Ca2Pd6Ga intermetallic (No. 12) by HSE06 hybrid DFT => energy of formation -0.78 eV per atom
potassium sodium ruthenium oxide KNaRu2O6 (No. 15) by HSE06 hybrid DFT (remark: not the ground state; doubtful: it includes the strain energy of another functional's geometry) => energy of formation -1.21 eV per atom
SrSn2Te3 (Immm), (100) surface, 9.1 Å film by HSEsol => calculated band gap 1.39 eV
MAX-phase Ti2GaC by HSE06 hybrid DFT => density of states within about 0.4 eV of the Fermi level 0.261 states/eV per atom
Mg2Cd2Se3Te (No. 5), Cl_Se center (site 2 of 2), substituted fraction x = 1/12 by r2SCAN meta-GGA => lattice constant a 13.74 Å, lattice constant b 6.174 Å, lattice constant c 6.208 Å, mean distance from the doped site to its 4 nearest neighbours 2.769 Å, change in volume per atom 1.195 %
alpha-SnO, Co_Sn center, substituted fraction x = 1/16 by r2SCAN meta-GGA => density of states within about 0.4 eV of the Fermi level 0.034 states/eV per atom, spin polarisation near the Fermi level -29.86 %, net spin moment of the cell 3 μB, largest spin moment on one atom 2.528 μB
Sc2O2ClBr (No. 25), two-dimensional structure, 1-layer by G0W0+BSE => binding energy of the lowest direct exciton 1.423 eV, energy of the lowest bright exciton 5.842 eV
calcium sulfide Ca6S5 (No. 12), N_S center (site 3 of 3), substituted fraction x = 1/15 by GGA-PBEsol => net spin moment of the cell 1 μB, largest spin moment on one atom 0.014 μB
WPt2Ge3 (Pmc21), (010) surface, 9.3 Å film by DFT-LDA => density of states within about 0.2 eV of the Fermi level 0.692 states/eV per atom
BaCa2Sn intermetallic (No. 63), (001)-oriented surface, 18.0 Å slab by r2SCAN+SOC => density of states within about 0.2 eV of the Fermi level 0.779 states/eV per atom
RhPdCuAl intermetallic (No. 216), Rh_Pd (q = 0) center, 32 atoms per supercell by r2SCAN+SOC => density of states within about 0.4 eV of the Fermi level 0.455 states/eV per atom
Sr2GeAsSb (No. 2), (010)-oriented surface, 14.0 Å slab by rMS-RPBEl => calculated band gap 0.00 eV
vanadium iron aluminum silicide VFe4AlSi2 (No. 166), Ta_V center, substituted fraction x = 1/4 by MS-PBEl => calculated widest gap near the Fermi level 0.809 eV, calculated gap between filled and empty levels 0.809 eV
titanium tin tantalum sulfide TiSn2TaS8, two-dimensional structure by rev-vdW-DF2 => work function 5.94 eV
AuAsO3 (C2/m), neutral O vacancy (2-fold site), 30-atom cell, from the pure elements by r2SCAN+D3(BJ) => defect formation energy 3.32 eV
m-LaNbO4, Ru_Nb center, substituted fraction x = 1/4 by SOGGA11 => calculated widest gap near the Fermi level 1.477 eV, calculated gap between filled and empty levels 0.077 eV [lab value: undoped LaNbO4 (monoclinic fergusonite, C2/c): band gap 4.35 eV (powder, UV-vis diffuse reflectance)]